First-principles data

CsCl-type CoAl, at 10 GPa by r²SCAN -> average volume per atom 11 Å^3/atom
LaAu (space group Cmcm) by revPBE -> density of electronic states g(E) within roughly 0.2 eV on either side of the Fermi level 0.713 states/eV per atom, average vF 4.296 10⁵ m/s
In2GaN3 (space group P-3m1), +3% biaxial strain in the (0001) plane by r²SCAN -> elastic strain energy 26.75 meV atom⁻¹, avg. in-plane stress (+ = tension) 11.95 GPa
HfTiCN (space group P4/mmm) by GGA-PBEsol -> direction-averaged ρλ 10.24 10⁻¹⁶ Ω m², in-plane ρ0 × λ (⊥ c) 10.60 10⁻¹⁶ Ω m², out-of-plane (c-axis) ρλ product 9.595 10⁻¹⁶ Ω m², νH 0.204, speed of sound (longitudinal, polycrystalline) 7.448 km/s, S-wave velocity of the polycrystalline material 4.541 km/s [expt.: HfTiCN (alloy, Fm-3m): Poisson's ratio = 0.21 (sound velocity)]
SiC (space group Imm2) by GGA-PBEsol -> VRH shear modulus G 130.7 GPa, isotropic Young's modulus in the Voigt–Reuss–Hill (VRH) scheme 319.4 GPa, νH 0.222, speed of sound (longitudinal, polycrystalline) 11.11 km/s, S-wave velocity of the polycrystalline material 6.645 km/s [expt.: SiC (phase not stated): shear modulus = 168 GPa (298 K), Young's modulus = 420 GPa (ceramic), longitudinal speed of sound = 12200 m/s (ceramic, density 3.1 g/cm3, acoustic microscopy pulse echo), transverse speed of sound = 7750 m/s, or 7.75 km/s (ceramic, ultrasonic pulse-echo); SiC (α (mainly 6H), P63mc): Poisson's ratio = 0.16 (ceramic, pressureless sintered with B, residual graphite, density 3.163 g/cm3, ultrasonic wave speeds)]
cubic BAs (space group F-43m) by PET-OMat-S (machine-learned potential) -> average lattice thermal conductivity at 300 K 1049 W/m·K, average κL at 300 K (isotopically pure) 1189 W/m·K [expt.: thermal conductivity = 1300 W/(m K) (zincblende, single crystal, 298 K)]
TiW2 (space group P-3m1) by GGA-PBEsol -> intrinsic resistivity at 300 K 14 μΩ cm
BaLi5 (space group P6/mmm) by GGA-PBEsol (remark: doubtful) -> EPC constant λ 0.440